DFT results

HSE06 run on triclinic Zn6S2TeSe3 (space group P1, #1), +0.75% axial strain in the [001] direction finished: computed min. direct gap = 2.425 eV
RS-DDH+SOC run on rhombohedral lanthanum scandium indium nitride La2Sc3In2N7 (space group R3m, #160), in the unit cell of Y2Sc3In2N7 finished: computed min. direct gap = 1.419 eV
optB88-vdW run on KNaPb2Br6 (space group R3), +0.8% uniaxial strain along [1-100] finished: computed min. direct gap = 2.809 eV
PBEsol run on CsRbIn2I6 (space group Cm) finished: computed min. direct gap = 2.240 eV
HSE06 run on tetragonal sodium yttrium tungsten oxide NaYW2O8 (space group I-4, #82), in the unit cell of NaBiW2O8 finished: computed min. direct gap = 5.518 eV
HISS run on tetragonal magnesium thallium selenide MgTl2Se4 (space group P-42m, #111), in the unit cell of MgIn2Se4 finished: computed min. direct gap = 1.379 eV
HSE06 run on Be2Zn3SSe4 (space group R3m), at 2 GPa finished: computed min. direct gap = 3.105 eV
evGW@r2SCAN run on Ca6Se3O2 (space group C2/m), -1% biaxial strain in the (001) plane finished: computed min. direct gap = 1.968 eV
GW (G₀W₀@r2SCAN) run on rhombohedral cadmium telluride CdTe (space group R3m, #160) finished: computed min. direct gap = 1.659 eV; vs measured: CdTe (F-43m): band gap 1.47 eV (direct)
GW (G₀W₀@r2SCAN) run on tetragonal Rb2SF4Cl2 (space group I4/m, #87) finished: computed min. direct gap = 4.619 eV
DSH+SOC run on rhombohedral cadmium mercury zinc sulfide Cd2HgZnS4 (space group R3m, #160), +1% axial strain in the [1-100] direction finished: computed min. direct gap = 1.927 eV
sX-LDA run on GaB2As2Sb (space group P3m1) finished: computed min. direct gap = 0.857 eV, orientationally averaged effective hole mass (harmonic average) = 0.204 m₀
AM05 run on SnSi3O8 (space group P2/m) finished: computed min. direct gap = 2.875 eV
GLLB-SC run on orthorhombic ordered Ge0.2Si0.8C (space group Imm2, #44) finished: computed min. direct gap = 2.483 eV
HSE06 run on trigonal indium aluminum phosphide InAl2P3 (space group P3m1, #156), (0001) biaxial strain, ε_∥ = +1%, ε_⊥ = 0 finished: computed min. direct gap = 2.675 eV
SCAN run on BaZrN2 (space group P4/nmm) finished: computed min. direct gap = 1.503 eV; vs measured: smallest direct gap 1.99 eV (298 K, diffuse reflectance)
RS-DDH run on rhombohedral zinc gallium oxide Zn3Ga2O6 (space group R3m, #160) finished: computed min. direct gap = 3.447 eV
HSE12s run on tetragonal TiSiC2 (space group P-4m2, #115) finished: computed min. direct gap = 1.031 eV
MS0 run on orthorhombic GeSn2SiO8 (space group Cmm2, #35) finished: computed min. direct gap = 2.146 eV
GW (G₀W₀@PBEsol) run on monoclinic aluminum niobium oxide AlNbO4 (space group P2/c, #13) finished: computed min. direct gap = 5.098 eV
r2SCAN+rVV10 run on rhombohedral titanium tin sulfide TiSn3S8 (space group R-3m, #166) finished: computed min. direct gap = 0.909 eV
HSE06 run on orthorhombic magnesium titanium nitride MgTiN2 (space group Pmmn, #59) finished: computed min. direct gap = 1.900 eV
HSE06 run on MgCN2 (space group P63/mmc) finished: computed min. direct gap = 5.421 eV
HSE06+D3(BJ) run on ScTeBr (space group C2/m) finished: computed min. direct gap = 2.433 eV, orientationally averaged effective hole mass (harmonic average) = 0.492 m₀
r2SCAN run on cubic rubidium lithium aluminum chloride Rb2LiAlCl6 (space group Fm-3m, #225) finished: computed min. direct gap = 4.885 eV
RS-DDH run on monoclinic cesium potassium lead oxide CsKPb2O3 (space group C2, #5) finished: computed min. direct gap = 3.103 eV
HSE06 run on triclinic Ru3As7P5 (space group P1, #1), +2% axial strain in the [010] direction finished: computed min. direct gap = 1.809 eV
DD-r2SCANH run on monoclinic cesium silver hydride Cs2Ag3H5 (space group C2/m, #12), in the unit cell of Cs2Na3H5 finished: computed min. direct gap = 2.743 eV
M08-SO run on tetragonal GaAl4As4Sb (space group I-4m2, #119) finished: computed min. direct gap = 3.421 eV
LDA run on trigonal TeBiBr (space group P3m1, #156) finished: computed min. direct gap = 0.889 eV; vs measured: smallest direct gap 0.59 eV (absorption edge)
LC-ωPBE run on Na2PbGeSe4 (space group Cm), +1.5% biaxial strain in the (010) plane finished: computed min. direct gap = 6.819 eV
DD-r2SCANH run on triclinic TlTeS (space group P1, #1), (001) biaxial strain, ε_∥ = +2.25%, ε_⊥ = 0 finished: computed min. direct gap = 1.790 eV